{"compound": "ordered InP0.5Sb0.5", "space_group": "No. 160", "system": "S_{P} defect, 14.3% S-doped", "method": "DFT-PBE", "average DOS within approximately ±0.4 eV of the Fermi level [states/eV per atom]": 0.121}
{"compound": "graphite (C)", "space_group": "P63/mmc", "system": "neutral C vacancy (site 2 of 2), under +3% of biaxial strain in the (0001) plane, 48-atom cell", "method": "DFT-HSE06", "remark": "doubtful: the moment doesn't fit the electron count, so bands are partly filled on this k-mesh", "calculated ε(lowest unoccupied) − ε(highest occupied) [eV]": 0.000, "net spin magnetisation per cell [μB]": 2.5, "largest atomic spin magnetic moment [μB]": 0.285}
{"compound": "Ba2BiTaO6", "space_group": "Pm", "system": "neutral O interstitial, 30-atom cell", "method": "revPBE", "calculated largest E_g near the Fermi energy [eV]": 1.479, "calculated ε(lowest unoccupied) − ε(highest occupied) [eV]": 0.831, "experiment": "Ba2BiTaO6 (R-3): band gap = 3.2 eV (film, 40 nm, optical absorption)"}
{"compound": "C3Ta2V", "space_group": "No. 71", "system": "(001) slab, 18.5 Å thick", "method": "DFT-PBEsol", "surface energy [J/m2]": 3.83}
{"compound": "ordered Na0.75Li1.25Se", "space_group": "No. 215", "method": "DFT-PBE", "harmonic mean of the directional hole effective masses [m0]": 0.703, "G_H [GPa]": 10.18, "isotropic Young's modulus in the Voigt–Reuss–Hill (VRH) scheme [GPa]": 27.34, "maximum phonon frequency at Γ (simulation cell) [cm^-1]": 360.3, "ν_H": 0.343, "longitudinal wave velocity of the polycrystalline aggregate [km/s]": 3.979}
{"compound": "PtSSe5Sn2", "space_group": "No. 8", "system": "2D form, 2L", "method": "r2SCAN+D3(BJ)", "remark": "doubtful", "ionization potential (IP) [eV]": 6.16}
{"compound": "Hf2S3Se3Zr", "space_group": "No. 8", "method": "HSE06@PBE", "calculated E_gap [eV]": 1.31}
{"compound": "GeN4Si2", "space_group": "No. 11", "system": "(010) slab, 7.4 Å thick", "method": "PBE0@PBE", "electron affinity (EA) [eV]": 4.10}